Simulation summary

| Crystal | Space group | measured | Functional | Result |
|---|---|---|---|---|
| Hg4Te2SeS | I-42m, No. 121 | - | r²SCAN+rVV10 | interband ε2 (0.5 eV) 4.7; interband ε2 (0.75 eV) 4.5; interband ε2 (1 eV) 4.4; interband ε2 (1.25 eV) 4.5; interband ε2 (1.5 eV) 5.1; interband ε2 (2 eV) 8.5 |
| PdTe2 | P-3m1 | plasma energy = 4.5 eV (in the basal plane, 10 K, infrared reflectivity) | r²SCAN+rVV10 | plasma frequency 5.54 eV; rms Fermi velocity 7.84 ×10⁵ m/s; resistivity times mean free path 13.7 ×10⁻¹⁶ Ω m²; lowest plasma frequency 5.17 eV; highest plasma frequency 5.71 eV; resistivity times mean free path along best axis 13.0 ×10⁻¹⁶ Ω m² |
| Ti2VAuN | P4/mmm, No. 123 | - | r2SCAN | states at the Fermi level per eV per atom of its element (Ti 3d) 0.86; states at the Fermi level per eV per atom of its element (V 3d) 0.45; states at the Fermi level per eV per atom of its element (Au 5d) 0.14; states at the Fermi level per eV per atom of its element (N 2p) 0.034 |
| Ca2ZnSn | Fm-3m, No. 225 | - | r2SCAN | colour CIELAB (L*) 78; colour CIELAB (a*) 3; colour CIELAB (b*) 1; colour CIELAB (C*) 3 |
| Ba5Ru2O9(O2) | C2/c | - | r2SCAN | field gradient Vzz (Ru) -1.45 ×10²¹ V/m²; field gradient's asymmetry (Ru) 0.43; quadrupole coupling size (Ru) 16.1 MHz; highest NQR line (Ru) 4.67 MHz |
| Zr5GaSn3 | P63/mcm, No. 193 | - | r2SCAN | resistivity times mean free path along worst axis 34.5 ×10⁻¹⁶ Ω m² |
| Sr2MgAg3In4 | P-4m2, No. 115 | - | r2SCAN | nearest neighbours (Ag–In) 2.74 Å; nearest neighbours (Mg–In) 2.87 Å; nearest neighbours (Sr–Ag) 3.50 Å |
| BaCu6As4 | I4/mmm | - | r2SCAN | interband ε2 (3 eV) 4.7; interband ε2 (5 eV) 8.1 |
| Rb2Ni2PoO6 | C2/m, No. 12 | - | r²SCAN+U | electrons per atom (filled shells, Rb 4p) 5.9; band centre from the valence band top (filled shells, Rb 4p) -10.04 eV; electrons per atom (filled shells, Ni 3d) 8.2; band centre from the valence band top (filled shells, Ni 3d) -2.45 eV; electrons per atom (filled shells, Po 6p) 1.4; band centre from the valence band top (filled shells, Po 6p) -4.84 eV |
| AgI3O8 | Pnc2 | - | r2SCAN | electron effective mass 1.30 m_e |
| ordered ZrGe0.5Si0.5 | P21/m, No. 11 | - | r2SCAN | unscreened plasma energy of free electrons 2.62 eV; least unscreened plasma energy over polarisations 2.55 eV; lowest plasmon 17.78 eV; sunlight absorbed by an opaque piece 46 %; daylight through a 10 nm film 28 %; width of hyperbolic range 0.00 eV |
| RbCdVCl6 | C2, No. 5 | - | HSE06 | calculated band gap 3.06 eV |